Computed values

We ran PBEsol on rocksalt strontium monotelluride (under uniaxial strain of +1% in the [111] direction) and found that its V/N is 36.2 Å³/atom.
We ran MACE-MPA-0 (machine-learned potential) on AgInTe<sub>2</sub> (#113) (+4.5% isotropic strain within the (100) plane) and found that its V/N is 30.7 Å³/atom. When unstrained AgInTe2 (I-42d) is measured, the volume is 33.02 Å³/atom (diffraction).
We ran MACE-MPA-0 (machine-learned potential) on rutile manganese(IV) oxide (-1.5% isotropic strain within the (100) plane) and found that its V/N is 9.7 Å³/atom. When unstrained MnO2 (P42/mnm) is measured, the volume is 9.24 Å³/atom (diffraction).
When ZrAg3B2 (P6/mmm) is calculated with PBEsol, the V/N is 14.1 Å³/atom.
We ran PET-OMAD-S (machine-learned potential) on B11 CuTi (at 6 GPa) and found that its V/N is 13.3 Å³/atom. As measured, CuTi (P4/nmm) at ambient pressure has a volume of 14.22 Å³/atom (diffraction).
We ran PBEsol on WNb (#67) and found that its V/N is 16.5 Å³/atom.
We ran PBEsol on rhombohedral BiAlO3 (R3c) and found that its V/N is 11.1 Å³/atom.
When Ni<sub>2</sub>Pt<sub>2</sub>SiGe<sub>3</sub> (#6) (-3% isotropic strain within the (001) plane) is calculated with PBE, the V/N is 14.7 Å³/atom.